rhombohedral HTaO3 [#167]
functional: MACE-MPA-0 (machine-learned potential)
volume: 9.2 Å³/atom

HfZrO4 [Pc], -1% biaxial strain in the (100) plane
functional: DFT-PBEsol
volume: 11.4 Å³/atom

monoclinic AlY3N4 [#6]
functional: r2SCAN+D3(BJ)
volume: 15.5 Å³/atom

rutile NbO2, under 8 GPa pressure
functional: DFT-PBEsol
volume: 11.3 Å³/atom
expt.: NbO2 (I41/a) at ambient pressure: volume 11.72 Å³/atom (diffraction)

monoclinic AlB5N5P [#8]
functional: GFN1-xTB (tight binding)
volume: 12.3 Å³/atom

tetragonal SnK2Cl6, +1.5% uniaxial strain parallel to [001]
functional: PET-MAD-S 1.6 (machine-learned potential)
volume: 28.1 Å³/atom
expt.: unstrained SnK2Cl6 (P4/mnc): volume 27.61 Å³/atom (diffraction)

trigonal Zn2SSe [#156], (0001) biaxial strain, ε = +3%
functional: Stillinger-Weber (force field)
volume: 22.2 Å³/atom

monoclinic SnAuIn3 [#8], -2% uniaxial strain parallel to [010]
functional: DFT-PBE
volume: 26.3 Å³/atom

rhombohedral CuAg2Co [#160], -1% uniaxial strain parallel to [0001]
functional: DFT-PBE
volume: 14.7 Å³/atom

6H-SiC [P63mc], started as P63mc
functional: Vashishta (force field)
volume: 10.3 Å³/atom
expt.: volume 10.36 Å³/atom (6-layer polytype, diffraction)

HfGe4SiN8 [R3m], -0.8% biaxial strain in the (10-10) plane
functional: DFT-PBEsol
volume: 10.2 Å³/atom

monoclinic SnSiO4 [#3], -0.75% uniaxial strain parallel to [010]
functional: PET-OMat-S (machine-learned potential)
volume: 15.7 Å³/atom

LiHoSe2 [R-3m]
functional: DFT-PBEsol
volume: 22.0 Å³/atom

orthorhombic IrNbGe [#62], (001) biaxial strain, ε = -0.75%
functional: DFT-PBE
volume: 15.7 Å³/atom
expt.: unstrained IrNbGe (Pnma): volume 15.52 Å³/atom (diffraction)

GeSiC2 [R3m]
functional: DFT-PBEsol
volume: 11.1 Å³/atom

Al4As3Sb [Amm2]
functional: PET-OMat-S (machine-learned potential)
volume: 25.2 Å³/atom

SiS2-type BeCl2
functional: PBE+D3(BJ)
volume: 22.0 Å³/atom
expt.: volume 22.58 Å³/atom (diffraction)

CoNi3Si8 [Pmmm], -0.75% biaxial strain in the (001) plane
functional: GFN1-xTB (tight binding)
volume: 14.5 Å³/atom

trigonal CdPbSSe [#156]
functional: PET-MAD-S 1.6 (machine-learned potential)
volume: 32.1 Å³/atom

trigonal Al3GaSc2N6 [#156]
functional: DFT (LDA)
volume: 9.3 Å³/atom

monoclinic Ga2In2As3Sb [#6], (001) biaxial strain, ε = +1%
functional: PBEsol+D3(BJ)
volume: 26.3 Å³/atom

rhombohedral AlGa2InSe6 [#146]
functional: PBE+D3(BJ)
volume: 22.4 Å³/atom

trigonal BiInZnNi [#156]
functional: DFT (LDA)
volume: 19.3 Å³/atom

trigonal AlGa4InN6 [#156]
functional: PET-MAD-S 1.6 (machine-learned potential)
volume: 11.9 Å³/atom

TiPd2Mg [P4/mmm]
functional: MACE-MPA-0 (machine-learned potential)
volume: 16.3 Å³/atom

trigonal PdPtSbPb [#156]
functional: DFT-PBEsol
volume: 21.0 Å³/atom

InGa2Sb2As [P3m1], +0.5% biaxial strain in the (11-20) plane
functional: MACE-MPA-0 (machine-learned potential)
volume: 30.2 Å³/atom

cubic GaCr3 [#223]
functional: DFT-PBEsol
volume: 11.7 Å³/atom
expt.: volume 12.58 Å³/atom (diffraction)

tetragonal Ni [#139]
functional: WC
volume: 10.3 Å³/atom
expt.: Ni (Fm-3m): volume 10.94 Å³/atom (diffraction)

orthorhombic TaVSi2 [#47], under 10 GPa pressure
functional: DFT-PBE
volume: 13.7 Å³/atom

cubic ZrSiO4 [#216]
functional: MACE-MPA-0+D3(BJ) (machine-learned potential)
volume: 24.0 Å³/atom
expt.: ZrSiO4 (I41/amd): volume 10.86 Å³/atom (diffraction)

rhombohedral Pb2STe [#166], (11-20) biaxial strain, ε = +0.5%
functional: PET-OMAD-S (machine-learned potential)
volume: 29.6 Å³/atom